Simulation summary

Q: What does PBEsol give for B19 WIr(001) surface (19.2 Å film)?
A: The density of states within about 0.2 eV of the Fermi energy is 0.722 states/eV per atom.

Task: estimate the LDA result for Fe$_2$Ni$_5$ (C2/c).
Answer: net spin moment 1.2 Bohr magnetons per atom

Task: estimate the r²SCAN result for Nb2FeB2 (P4/mbm).
Answer: density of states within about 0.4 eV of the Fermi energy 0.353 states/eV per atom, spin polarization ratio near the Fermi energy 6.53 % and maximum atom-resolved spin moment 2.334 μ_B

Task: estimate the r²SCAN result for Rh$_2$Ge(100) surface (Pnma) (5.4 Å film).
Answer: work function Φ 4.8 eV

Q: What does HSE06 give for the neutral rhodium vacancy (next to 6 Mg and 2 Sn) in Mg$_5$Rh$_6$Sn (C2/m) (36-atom cell)?
A: The density of states within about 0.4 eV of the Fermi energy is 0.307 states/eV per atom.

Task: estimate the HSE06 result for the (11-20) surface of Hf2TiNbN4 (R3m) (7.8 Å film) (remark: doubtful: it includes the strain energy of another functional's geometry).
Answer: surface energy per unit area 2.6 J m-2

Task: estimate the HSE06 result for Cu4Zn2Sn2Se3STe4 (Cm) (remark: doubtful: it includes the strain energy of another functional's geometry).
Answer: heat of formation -0.4 eV/atom

Experimentally, TbCuGe (P63mc) has a = 4.249 Å (polycrystal, 300 K, powder XRD).
Task: estimate the PBEsol result for TbCuGe (P6$_3$mc).
Answer: length of lattice vector a 4.202 Å, unit-cell parameter c 7.235 Å, density 8.859 g/cc, avg. NN distance r$_{NN}$ 2.606 Å and minimum interatomic distance 2.447 Å

Task: estimate the SevenNet-l3i5 (machine-learned potential) result for titanium-site chromium in Ti$_2$AlC MAX phase (1 in 16).
Answer: substitutional energy 1.1 eV

Task: estimate the r²SCAN result for a neutral interstitial boron atom in RhIn$_2$ (I4/mcm) (24-atom cell, Rh-rich).
Answer: formation energy 2.0 eV

Q: What does MACE-MPA-0 (machine-learned potential) give for Co$_3$Ag (P$\bar{6}$m2)?
A: The atomic volume is 13 Å^3/atom.

Q: What does HSE06 give for TaNb$_2$As(110) surface (I$\bar{4}$) (14.5 Å film)?
A: The calculated bandgap energy is 0.0 eV.